orthorhombic AuTe₂I [Pmma, orthorhombic], uniaxially strained by +1.5% along [001]
functional: DFT (PBE)
volume: 32.5 Å³/atom
measured: unstrained AuTe2I (Pmma): volume = 30.24 Å³/atom (diffraction)

L12 Al₃Ti
functional: EAM (force field)
bulk modulus: 123 GPa
measured: Al3Ti (tI8, I4/mmm): bulk modulus = 105.6 GPa (polycrystal, average of single-crystal constants)

orthorhombic VWC₂ [Pmm2, orthorhombic], under biaxial strain of +1% in the (001) plane
functional: DFT (PBE)
computed band gap: 0.00 eV

orthorhombic NiPtGe₂ [Pmn2₁, orthorhombic], uniaxially strained by +2% along [001]
functional: DFT (PBE)
density of states at the Fermi level: 0.359 states/eV per atom
energy relative to the unstrained cell: 1.971 meV/atom
uniaxial stress, positive in tension: 2.092 GPa

hexagonal GaTlSeTe [P6̄m2, hexagonal]
functional: PET-MAD-S 1.6+D3(BJ) (machine-learned potential)
volume: 30.5 Å³/atom

CuGaO2 [P3m1], at 6 GPa
functional: r2SCAN+D4
remark: doubtful: the average over energy may be far from the value at the Fermi level itself, and can even change the other way
density of states within about 0.2 eV of the Fermi level: 0.377 states/eV per atom

WC-type TaAs
functional: PET-OMat-S (machine-learned potential)
shear modulus (Hill average): 100.7 GPa
Young's modulus (Hill average): 251.9 GPa
elastic constant C11: 235.8 GPa
elastic constant C12: 101.4 GPa
elastic constant C13: 137.0 GPa
elastic constant C33: 326.9 GPa

triclinic MnRb₂CsF₆ [P1̄, triclinic]
functional: r2SCAN meta-GGA
net moment: 0.40 μB/atom

orthorhombic V₄PrP₁₂ [Immm, orthorhombic]
functional: DFT (PBE)
lattice constant a: 8.203 Å
lattice constant b: 8.304 Å
lattice constant c: 8.345 Å

orthorhombic AuCoFe [Pmm2, orthorhombic]
functional: SevenNet-l3i5 (machine-learned potential)
remark: without LO-TO splitting
top optical phonon: 275 cm-1

tetragonal Zr₂ScKO₆ [P4/mmm, tetragonal]
functional: DFT (PBEsol)
remark: doubtful
mean electron mass: 0.79 m_e

orthorhombic Ti₂CaBaO₆ [Cmcm, orthorhombic]
functional: DFT (PBEsol)
remark: doubtful
hole mass (harmonic mean over directions): 2.017 m_e